DFT results

formula  space group  case  theory  remark  result  expt.
hexagonal Ge3SiC4  P-6m2  -  rev-vdW-DF2  -  energy of formation 0.69 eV/atom  -
tetragonal Mo5W2Ta  I4/mmm  -  r2SCAN+SOC  -  energy of formation -0.07 eV/atom  -
trigonal Lu2O2S  P-3m1  -  r²SCAN  -  lowest optical phonon at the zone centre (negative if imaginary) 103.8 cm⁻¹; mean electronic relative permittivity 4.898; long-wavelength refractive index (mean over directions) 2.213; birefringence (extraordinary less ordinary index) -0.017  -
V3WRu2  P4/mmm  -  HSE06  -  density of states within about 0.2 eV of the Fermi level 0.657 states/eV per atom  -
cubic BiRhTi  F-43m  -  DD-RSH-CAM  -  calculated band gap 1.02 eV  -
trigonal ZnSn2Pb2Te5  P3m1  -  r²SCAN  -  density 6.723 g/cm³; mean distance to the nearest neighbour 2.953 Å; lattice constant a 4.486 Å; lattice constant c 19.21 Å; mean distance from the Zn site to its 2 nearest neighbours 2.690 Å  -
KIrS2  R-3m  -  PET-OMat-S (machine-learned potential)  -  volume 24.4 Å³/atom  -
tetragonal CuNiCo  P4mm  -  r²SCAN  -  volume 10.9 Å³/atom  -
monoclinic GeSi2  C2/m  -  GGA-PBEsol  -  bulk modulus 85 GPa  -
orthorhombic KCO2H  Cmcm  -  GGA-PBEsol  -  lattice constant a 5.842 Å; lattice constant b 6.786 Å; lattice constant c 6.926 Å; density 2.035 g/cm³; mean distance to the nearest neighbour 1.514 Å  -
m-NbLaO4  -  -  HSE06  -  calculated smallest direct gap 5.433 eV  optical gap 4.35 eV (from a fit that allows for excitons, at an unstated temperature, by diffuse reflectance, on a powder)
NbIrSi  F-43m  on the lattice of NbIrGe  r²SCAN  without LO-TO splitting  top optical phonon 265 cm-1  -
rhombohedral SrBaKRbBr6  R3  in the RbKBaSrI6 lattice  HSE06+BSE  -  binding energy of the lowest direct exciton 1.102 eV; energy of the lowest bright exciton 4.108 eV; refractive index at 589 nm with excitons 1.774  -
orthorhombic InAlAsBi  P222_1  -  GGA-PBEsol  -  volume 29.8 Å³/atom  -
trigonal SnTaZrTe6  P3m1  -  HSE06+D3(BJ)  -  elastic constant C33 64.54 GPa; elastic constant C44 20.96 GPa; Poisson's ratio (Hill average) 0.247  -
orthorhombic Ag3CaSi2  Cmmm  in the CaAg3Ga2 lattice  HSE06  -  calculated band gap 0.00 eV  -
monoclinic BiSb3S4Se2  Cm  -  LDA  doubtful: it includes the strain energy of another functional's geometry  energy of formation -0.33 eV/atom  -
tetragonal Cu2SrO2  I4_1/amd  uniaxial strain ε = -2% along [001]  PBEsol+D3  -  calculated band gap 1.64 eV  Cu2SrO2 (I41/amd): band gap 3.2 eV (p-type)
tetragonal Bi2O2Te  I4/mmm  +1.6% (110) biaxial strain  GGA-PBEsol  without LO-TO splitting  top optical phonon 401 cm-1  -
tetragonal Al3Ni2Ta  P4/mmm  -  SCAN+rVV10  -  density of states within about 0.4 eV of the Fermi level 0.391 states/eV per atom  -
hexagonal MoWS2Se2  P-6m2  -  rVV10  -  elastic constant C13 13.40 GPa; elastic constant C33 56.03 GPa; elastic constant C44 14.06 GPa; Poisson's ratio (Hill average) 0.236  -
tetragonal Sr3SiO5  I4/mcm  -  SG4  -  calculated band gap 3.81 eV  -
antifluorite K2S  -  -  HSEsol  -  calculated smallest direct gap 3.566 eV  -
trigonal RuNaF6  P312  -  r²SCAN  doubtful  mean electron mass 8.50 m_e  -
tetragonal AlLi2BSe4  I-4  -  GGA-PBEsol  -  volume 20.2 Å³/atom  -
orthorhombic Zn3Cd2S3Se2  Imm2  +2% (010) biaxial strain  GGA-PBEsol  doubtful  mean electronic relative permittivity 6.904; long-wavelength refractive index (mean over directions) 2.627  -
orthorhombic Ca2SrSSe2  Immm  -3.6% (001) biaxial strain  HSE06  -  calculated band gap 2.71 eV  -
monoclinic Al3GaAs2PSb  Pm  under biaxial strain of +1% in the (001) plane, other dimensions fixed  HSE06  without LO-TO splitting  top optical phonon 406 cm-1  -
cubic SiF4  I-43m  -  LDA (VWN)  -  calculated band gap 7.68 eV  -
tetragonal CuAuCaSi2  I-4m2  -  r²SCAN  -  phonon-limited resistivity at 300 K 10.5 μΩ cm  -
cubic IrAsTe  P2_13  -  DD-RSH-CAM  -  calculated band gap 1.27 eV  -
Ca2CuSnN  P4/mmm  -  GGA-PBEsol  -  lowest optical phonon at the zone centre (negative if imaginary) 30.62 cm⁻¹  -